First-principles data

At the SevenNet-l3i5 (machine-learned potential) level, Cd2Hg2S3Se in P3m1 shows a lowest optical-branch frequency at the BZ center (negative for an imaginary mode) of 22.69 cm^-1.

According to HSE06@PBE, Al2GaInO6 in Cm (ε_[100] = -3%, uniaxial) has a calculated Eg (direct) of 3.924 eV.

According to rev-vdW-DF2, Pb4S2SeTe in Pmm2 (P = 2 GPa) has a volume of 27 Å³/atom.

According to PW91, Fe3Mn in P4/mmm has a magnetic moment of 1.8 μ_B/atom.

According to PET-MAD-S 1.6 (machine-learned potential), ZrSi5N8 in I-4 (on the lattice of GeSi5N8) (remark: without LO-TO splitting) has a highest optical phonon frequency at Γ of 1081 cm^-1.

According to SevenNet-l3i5 (machine-learned potential), LiAlO2 in Cmmm (on the lattice of LiGaO2) has a lowest optical-branch frequency at the BZ center (negative for an imaginary mode) of 115.2 cm^-1.

At the PBEsol level, TiZrO4 in Cmmm (ε_[001] = +1.5%, uniaxial) shows an E_strain of 2.650 meV per atom and a longitudinal stress in uniaxial tension (+) or compression (−) of 5.029 GPa.

According to PET-OMAD-S (machine-learned potential), Al2PAs in P213 has a bulk elastic modulus of 74 GPa.

According to r2SCAN, hexagonal NiMg2 (+2.4% (11-20) biaxial strain) has an average DOS within approximately ±0.4 eV of the Fermi level of 0.518 states/eV per atom.

According to PBEsol, TlSr2AsCl2 in P-6m2 (remark: without LO-TO splitting) has a highest optical phonon frequency at Γ of 194 cm^-1.

At the PBEsol level, FeMnBi2O6 in R3 (-1% (0001) biaxial strain) shows an average DOS within approximately ±0.2 eV of the Fermi level of 0.396 states/eV per atom, a spin polarization near the Fermi level of -97.56 %, a largest on-site spin moment of 3.465 μ_B, an E_strain of 2.089 meV per atom and a mean in-plane stress (negative in compression) of -2.681 GPa.

According to PBE, GaAlP2 in Pmn21 (+3% biaxial strain in the (001) plane) has an E_strain of 14.27 meV per atom and a mean in-plane stress (negative in compression) of 3.534 GPa.

At the RPBE level, cubic ZrSrO3 in Pm-3m shows a calculated Eg (direct) of 3.684 eV.

According to r2SCAN, HfGe4SiN8 in R3m (-0.8% (10-10) biaxial strain) has an E_strain of 2.219 meV per atom and a mean in-plane stress (negative in compression) of -3.817 GPa.

At the r2SCAN level, a sheet of Sn2VS4Se2 shows a magnetic moment of 0.1 μ_B/atom.

At the LDA level, NiPtRu2 in P3m1 (remark: doubtful: it includes the strain energy of another functional's geometry) shows an E_form of 0.0 eV per atom.

According to PBEsol, rock-salt TaC in Fm-3m has a second-order elastic constant C44 of 180.3 GPa, a VRH Poisson's ratio of 0.230, a longitudinal wave velocity of the polycrystalline aggregate of 6.664 km s⁻¹, a speed of sound (shear waves, polycrystal) of 3.944 km s⁻¹ and a Debye temperature (elastic) of 585.3 K. In experiments on TaC (Fm-3m), the C44 is 190 GPa (B1, single crystal, neutron data), the Poisson's ratio is 0.24 (298 K) and the Debye temperature is 572 K (NaCl type, from elastic constants).

At the r2SCAN level, zinc-blende ZnS in F-43m shows a bulk elastic modulus of 80 GPa. Experiment gives ZnS (F-43m) a bulk modulus of 76.6 GPa (β).

According to PET-OMat-S (machine-learned potential), Sn2Ag3Pd3 in Pm (remark: without LO-TO splitting) has a highest optical phonon frequency at Γ of 189 cm^-1.

At the PBE level, GaInY6N8 in C2/m shows an E_form of -1.2 eV per atom.

At the B3LYP level, PbF2 in P212121 (applied [100]–[010] shear of +4.5%) shows a calculated electronic band gap of 5.9 eV. In the lab, unstrained PbF2 (phase not stated) shows a band gap of 5.8 eV (300 K).

According to HSE06, VTiO4 in I-4m2 (uniaxial ε_[001] = +3.6%, ε⊥ = 0) has a calculated electronic band gap of 0.0 eV.

According to GW (G0W0 from PBE), MoWS4 in P-6m2 (P = 4 GPa) has a calculated electronic band gap of 1.1 eV. Measurements on MoWS4 (alloy, P63/mmc) at ambient pressure find a band gap of 1.4 eV (photoluminescence at ambient conditions).

According to PBE, Ni20MnSc2C6 in Fm-3m has a largest on-site spin moment of 3.330 μ_B.

At the PET-OMAD-S (machine-learned potential) level, delta-WN in P-6m2 shows a bulk elastic modulus of 360 GPa. When it is measured, the bulk modulus is 383 GPa.

According to PBEsol, α-Co in P63/mmc (-1.6% (0001) biaxial strain) has an a of 2.415 angstrom, a lattice constant c of 4.005 angstrom, a density of 9.673 g/cc, an average nearest-neighbor distance of 2.415 angstrom, a minimum distance from Co to its nearest neighbors of 2.415 angstrom and a distance from Co to its farthest first-shell neighbor of 2.440 angstrom. As measured, unstrained Co (P63/mmc) has a density of 8.83 g/cm³ (288 to 293 K). As measured, unstrained Co (hexagonal, P63/mmc) has a = 2.51 Å.

According to MACE-MPA-0 (machine-learned potential), 3R-GaSe (remark: doubtful: it includes the strain energy of another functional's geometry) has an E_form of -0.6 eV per atom. As measured, GaSe (phase not stated) has a formation enthalpy of -38.5 kcal/mol (298 K).

According to MACE-MPA-0 (machine-learned potential), CuNiCo2 in Imm2 has a lowest optical-branch frequency at the BZ center (negative for an imaginary mode) of 131.2 cm^-1.

According to PET-OMat-S (machine-learned potential), GaNaSe2 in I4/mcm (keeping the NaGaTe2 lattice) has a lowest optical-branch frequency at the BZ center (negative for an imaginary mode) of -73.85 cm^-1.

At the PBEsol level, MnPtAs in F-43m (spins ferromagnetic) shows a volume of 17 Å³/atom.

According to GLLB-SC, Ga-jadeite (GaNaSi2O6) has a calculated Eg (direct) of 7.203 eV.

According to PBEsol, Hf2FeKO6 in Amm2 has a volume of 14 Å³/atom.